DFT results

formula	space group	case	theory	average volume per atom [Å³/atom]	expt.
As₄GeHfSn₂	Cm, No. 8	-	DFT-LDA	27.3	-
Al₄AsP₂Sb	Pmm2, No. 25	P = 2 GPa	revTPSS	22.6	-
Al₂O₆ScY	R32, No. 155	-	MACE-MPA-0 (machine-learned potential)	10.0	-
GaInO3	R32	+1.5% uniaxial strain along [0001]	GGA-PBEsol	11.3	unstrained GaInO3 (P63/mmc): volume 11.42 Å³/atom (diffraction)